First-principles data

Within DFT (PBE), a vanadium atom occupying a Ti lattice site (6-fold site) in BaSrTi2O6 (P4mm, No. 99) (1 of 6 replaced) is found to have a lattice parameter along the a axis of 3.967 Å, a c-axis lattice parameter of 8.108 Å, an average distance from the dopant site to its 6 nearest neighbors of 1.966 Å and a relative change in volume per atom of -0.778 %.
Within DFT (PBEsol), Cu7Ni (Fm-3m, No. 225) is found to have a lattice parameter along the a axis of 7.119 Å.
HgZn3S4 (Cm, No. 8) was studied in DFT (PBE), where its lattice parameter along the a axis equals 14.63 Å, its length of lattice vector b equals 3.927 Å, its c-axis lattice parameter equals 6.839 Å, its ρ_calc equals 5.007 g/cm^3, its ⟨d_NN⟩ equals 2.386 Å and its conventional unit cell angle β equals 117.6 deg.
Within DFT (PBEsol), MgZnO2 (R3m) is found to have a lattice parameter along the a axis of 3.231 Å and a c-axis lattice parameter of 31.52 Å.
Cu3Ti-type Cu3Sn was studied in DFT (PBEsol), where its lattice parameter along the a axis equals 4.266 Å, its length of lattice vector b equals 5.396 Å, its c-axis lattice parameter equals 4.813 Å, its ρ_calc equals 9.274 g/cm^3, its ⟨d_NN⟩ equals 2.599 Å and its smallest interatomic separation equals 2.567 Å. In the lab, it shows a = 4.32, b = 5.49, c = 4.74 Å (diffraction, on the paper's own axes) and a density of 8.9 g/cm³ (orthorhombic Cu3Ti type).
Within DFT (PBE), Mg2InSn (Cmmm, No. 65) is found to have a lattice parameter along the a axis of 6.571 Å, a length of lattice vector b of 8.662 Å and a c-axis lattice parameter of 3.361 Å.
Within DFT (PBE), Nb_Hf in hafnon (HfSiO4) (12.5% Nb doping) is found to have a lattice parameter along the a axis of 6.626 Å, a c-axis lattice parameter of 5.992 Å, an average distance from the dopant site to its 8 nearest neighbors of 2.184 Å and a relative change in volume per atom of -0.082 %.
Within DFT (PBEsol), Zr_Nb (site 1 of 4) in TaNb4N5 (Amm2, No. 38) (25% Zr doping) is found to have a lattice parameter along the a axis of 2.863 Å, a length of lattice vector b of 2.964 Å, a c-axis lattice parameter of 25.69 Å, an average distance from the dopant site to its 6 nearest neighbors of 2.280 Å and a relative change in volume per atom of 2.365 %.